Calculations on orthorhombic PdRb<sub>2</sub>S<sub>2</sub> [Immm] with r²SCAN+SOC yield a mean atomic volume of 26.5 A^3/atom. With r2SCAN meta-GGA, we obtain for RuRhPtAl3 [Amm2] (+1.5% biaxial strain in the (001) plane) a mean atomic volume of 13.7 A^3/atom. With rigid-ion Morse (force field), we obtain for SnO2 [Pbca] a mean atomic volume of 12.4 A^3/atom. Experimentally, SnO2 (P42/mnm) has a volume of 11.91 Å³/atom (diffraction). Calculations on rhombohedral Zn<sub>4</sub>MgS<sub>3</sub>Se<sub>2</sub> [R3m] (uniaxial strain ∥ [1-100]: +3.6%) with OFR2 yield a mean atomic volume of 21.3 A^3/atom. Calculations on cubic AlRh<sub>7</sub> [Fm-3m] with GFN1-xTB (tight binding) yield a mean atomic volume of 13.5 A^3/atom. Calculations on rhombohedral Sn<sub>3</sub>Si<sub>4</sub>C<sub>3</sub> [R3m] with PET-OMat-S (machine-learned potential) yield a mean atomic volume of 18.1 A^3/atom. Calculations on orthorhombic AgFr<sub>4</sub>Br<sub>3</sub> [Cmmm] with MS0 yield a mean atomic volume of 53.0 A^3/atom. With MACE-MPA-0+D3(BJ) (machine-learned potential), we obtain for rhombohedral Sr<sub>2</sub>TeBr<sub>2</sub> [R-3m] (uniaxial strain ∥ [0001]: +1.5%) a mean atomic volume of 36.8 A^3/atom. Calculations on monoclinic Sn<sub>3</sub>CdZnO<sub>8</sub> [Cm] with WC yield a mean atomic volume of 13.3 A^3/atom. Calculations on tetragonal InZnLuY [I4/mmm] with SOGGA yield a mean atomic volume of 22.6 A^3/atom. With SOGGA, we obtain for tetragonal CuAgZr<sub>2</sub> [P4/mmm] a mean atomic volume of 17.6 A^3/atom. Calculations on EuGe2-type barium disilicide with r²SCAN+rVV10+SOC yield a mean atomic volume of 25.2 A^3/atom. In experiments on it, the volume is 25.20 Å³/atom (diffraction). Calculations on orthorhombic AuBO<sub>2</sub> [Fmmm] with r2SCAN meta-GGA yield a mean atomic volume of 14.0 A^3/atom. With r²SCAN+rVV10, we obtain for orthorhombic IrCoGe<sub>2</sub> [Pmc2<sub>1</sub>] a mean atomic volume of 13.9 A^3/atom. Calculations on rhombohedral In<sub>7</sub>P<sub>2</sub>As<sub>2</sub>Sb<sub>3</sub> [R3m] (uniaxial strain ∥ [0001]: +1.2%) with PET-OMat-S (machine-learned potential) yield a mean atomic volume of 31.8 A^3/atom. With HSE06 hybrid DFT, we obtain for rhombohedral Zn<sub>3</sub>Ca<sub>2</sub>BaO<sub>3</sub>S<sub>3</sub> [R3] a mean atomic volume of 18.6 A^3/atom. With r²SCAN+D3(BJ)-ATM, we obtain for hexagonal CuCdBa [P-6m2] a mean atomic volume of 28.8 A^3/atom. Calculations on tetragonal AlW<sub>4</sub>B [I422] with SCAN+rVV10 yield a mean atomic volume of 13.5 A^3/atom. Calculations on trigonal GaSrPO [P3m1] with PBEsol+D3(BJ) yield a mean atomic volume of 19.0 A^3/atom. With PET-OMat-S (machine-learned potential), we obtain for hexagonal W<sub>3</sub>Te<sub>4</sub> [P6<sub>3</sub>/m] (uniaxial strain ∥ [1-100]: +3%) a mean atomic volume of 25.4 A^3/atom. Calculations on ReO3-type scandium fluoride with DFT-LDA yield a mean atomic volume of 15.7 A^3/atom. In experiments on it, the volume is 16.15 Å³/atom (300 K, diffraction). Calculations on monoclinic Bi<sub>4</sub>CaSrO<sub>8</sub> [Cm] (+1.2% (100) biaxial strain) with PET-OMAD-S+D3(BJ) (machine-learned potential) yield a mean atomic volume of 16.3 A^3/atom. Calculations on tetragonal VP (vanadium phosphide) [I4<sub>1</sub>md] with GGA-PBEsol yield a mean atomic volume of 12.9 A^3/atom. Experiment gives VP (P63/mmc) a volume of 13.62 Å³/atom (diffraction). With GGA-PBEsol, we obtain for rhombohedral Cd<sub>4</sub>BeS<sub>2</sub>Se<sub>3</sub> [R3m] a mean atomic volume of 24.5 A^3/atom. With GGA-PBEsol, we obtain for orthorhombic NiRuLaCa [Amm2] a mean atomic volume of 22.3 A^3/atom. Calculations on rhombohedral ZnHg<sub>3</sub>CdS<sub>5</sub> [R3m] (at p = 1 GPa) with r²SCAN50 yield a mean atomic volume of 23.6 A^3/atom. Calculations on bixbyite In2O3 [Ia-3] with r2SCAN meta-GGA yield a mean atomic volume of 13.1 A^3/atom. As measured, it has a volume of 12.94 Å³/atom (diffraction). With N12, we obtain for CaBaO2 [P63/mmc, No. 194] a mean atomic volume of 16.5 A^3/atom. Calculations on orthorhombic SnIn<sub>5</sub> [Cmmm] with DFT-LDA yield a mean atomic volume of 25.3 A^3/atom. With GGA-PBEsol, we obtain for tetragonal LiGaTe<sub>2</sub> (lithium gallium telluride) [P-4m2] a mean atomic volume of 28.9 A^3/atom. Calculations on tetragonal Al<sub>3</sub>CoPt<sub>2</sub> [P4/mmm] with r²SCAN+rVV10 yield a mean atomic volume of 13.2 A^3/atom. Calculations on monoclinic Co<sub>4</sub>LuYCa<sub>2</sub>Ge<sub>4</sub> [C2/m] with PET-OMat-S (machine-learned potential) yield a mean atomic volume of 18.6 A^3/atom.